DFT results

When monoclinic TiW4 (C2/m, #12) is calculated with DFT-r2SCAN, the shear modulus μ is 109 GPa and the Young's modulus is 287 GPa.

When Mn2CrSbO6 (R3) is calculated with DFT-HSE06, the theoretical bandgap energy is 3.1 eV.

When trigonal W2C (P-31m, #162) is calculated with DFT-PBEsol, the shear modulus μ is 180 GPa and the Young's modulus is 462 GPa. In the lab, it shows a Young's modulus of 444 GPa (polycrystal, extrapolated to zero porosity from the density dependence).

We ran r2SCAN+rVV10 on orthorhombic Cd3TeS2 (Fdd2, #43) and found that its shear modulus μ is 15 GPa and its Young's modulus is 42 GPa.

When monoclinic Cu3O2(BO3) (P2_1/c, #14) is calculated with r2SCAN+U, the shear modulus μ is 46 GPa and the Young's modulus is 115 GPa.

We ran r2SCAN+rVV10 on CsK2Ag3As2 (R-3m) and found that its formation energy per atom is -0.5 eV atom⁻¹.

We ran DFT-HSE06 on 3R-CuRhO2 (temperature: 300) and found that its κL along c at room temperature (HSE06, phonon BTE) is 99.69 W/m·K.

When a (10-12) slab of hexagonal LuHgIn (P6_3mc, #186) is calculated with DFT-r2SCAN, the specific surface energy is 1.0 J m⁻².

We ran DFT-PBEsol on a (110) slab of orthorhombic CdBeS2 (Pna2_1, #33) and found that its specific surface energy is 0.5 J m⁻².

We ran DFT-r2SCAN on the (10-14) surface of YHfN2 (R-3m) and found that its specific surface energy is 1.4 J m⁻².

We ran DFT-r2SCAN on orthorhombic Sr3VO6 (Cmc2_1, #36) and found that its incompressibility is 63 GPa.

We ran DFT-r2SCAN on tetragonal Zr5Zn4 (I4/mmm, #139) and found that its net magnetic moment μ is 0.0 Bohr magnetons per atom.

We ran Boltzmann equation in r2SCAN+rVV10, with Cd's mass set to 200.6 on orthorhombic MgCd2Se3 (Imm2, #44) (temperature: 300, mass of: Cd, mass: 200.6) and found that its relative coherence contribution to the lattice thermal conductivity at room temperature (BTE, r2SCAN, one element's mass changed) is 1.51 %, its Γ_4ph/Γ_total of heat-carrying phonons at room temperature (r2SCAN, BTE, mass of one element changed) is 22.4 %, its phonon mean free path at 50% cumulative lattice thermal conductivity at room temperature (BTE, r2SCAN, one element's mass changed) is 135.1 nm, its κL along a at room temperature (BTE, r2SCAN, one element's mass modified) is 4.75 W/m·K, its phonon thermal conductivity along the b axis at room temperature from r²SCAN Boltzmann transport calculations with the mass of one atomic species modified is 3.31 W/m·K and its c-axis lattice thermal conductivity at room temperature from the Boltzmann transport equation in r2SCAN with the atomic mass of one element altered is 4.05 W/m·K.

When a (10-10) slab of 4H-BaSrMn2O6 is calculated with r2SCAN+U, the ionization potential is 4.3 eV.

We ran DFT-r2SCAN on orthorhombic CaLaGe2 (Amm2, #38) and found that its minimum optical phonon frequency at q = 0 is 102 1/cm and its ω_max(Γ) without LO-TO splitting is 200 1/cm.

We ran r2SCAN, quasi-harmonic to first order on trigonal Mn2Fe3Al4 (P-3m1, #164) and found that its mean linear thermal expansion coefficient at room temperature from r2SCAN is 12.2 ppm/K, its r²SCAN mean coefficient of linear thermal expansion (CLTE) between 300 and 1000 K is 13.1 ppm/K, its average Grüneisen parameter at room temperature (r2SCAN) is 1.49 and its r2SCAN thermal pressure coefficient at room temperature is 4.26 MPa/K.